DFT results

rock-salt BaSe (Fm-3m)
functional: PBEsol
remark: without LO-TO splitting
top zone-centre optical mode: 108 cm-1
measured: highest zone-centre phonon 100 cm⁻¹ (infrared reflection TO mode)

SrCd4La (F-43m)
functional: PET-MAD-S 1.6 (machine-learned potential)
remark: without LO-TO splitting
top zone-centre optical mode: 155 cm-1